Compound	Space group	System	lab value	Functional	Remark	Magnetic moment per atom [μB per atom]
Al4Ni4CoMn	P4mm, no. 99	-	-	LAK	-	0.5
AlTiPr2O6	R-3, no. 148	under uniaxial strain of -1% in the [0001] direction	-	GGA-PBE	-	0.5
VReSe4	P-6m2	-	-	PBE+D3(BJ)	-	0.1
ZnMnNa2As2	P-4m2, no. 115	-	-	GGA-PBE	-	0.0
CrLiAsBr	P3m1, no. 156	-	-	HSEsol	-	0.8
Li2Fe3TeO8	P63mc	+2.25% biaxial strain in the (0001) plane	-	r²SCAN	-	1.0
MnNi2Sb	P4/mmm	P4/mmm order with 67% unlike pairs	MnNi2Sb (Fm-3m): saturation moment per atom = 0.8175 μB (low-temperature magnetization)	GGA-PBEsol	-	0.7
AlCo8W3	R3m, no. 160	-	-	GGA-PBEsol	-	0.4
chromium dihydride (CrH2)	Fm-3m, no. 225	-	-	GGA-PBE	not the ground state	0.3
NiAs-type chromium antimonide	-	AFM, alternating (10-10) planes	-	GGA-PBEsol	-	0.0
FeNi	P-6m2, no. 187	+3% [1-100]/[0001] shear strain	unstrained Fe0.5Ni0.5 (alloy, Fm-3m): saturation moment per atom = 1.69 μB (experimental value quoted from Swartzendruber et al.)	GGA-PBEsol	-	1.5
Sc2BiFeO6	R3	-	-	LDA	-	0.5
NiCo2Ir	P4/mmm, no. 123	at a pressure of 4 GPa	-	GGA-PBEsol	-	1.1
Cu2Co2AsSb	P4mm	+1.5% uniaxial strain along [110]	-	GGA-PBEsol	-	0.0
PtMn3C	P-4m2, no. 115	-	-	GGA-PBEsol	-	0.0
NaSbCrO4	P4_322, no. 95	-	-	PBE+U	-	0.0
Sn2Cu4SiGeO12	R3, no. 146	-	-	r2SCAN+rVV10	-	0.2
C15 Co2Ta	-	in the ZrCo2 lattice	-	LDA	-	0.2
TiCoF6	Fm-3m, no. 225	-4.5% (001) biaxial strain	-	SCAN	not the ground state	0.4
monoclinic Cr3Se4	-	under uniaxial strain of -2% in the [010] direction	-	MS2	-	1.4
MnFe2Ni9	P4/mmm	-	-	GGA-PBEsol	-	1.2
α-iron	-	+1.5% (111) biaxial strain	unstrained Fe (Im-3m): saturation moment per atom = 2.22 μB (from saturation magnetisation)	LDA	-	2.2
MoVNiO7	P-1, no. 2	-	-	PBE+U	-	0.3
Ni2Pd3Co	C2/m, no. 12	-	-	LDA	-	0.7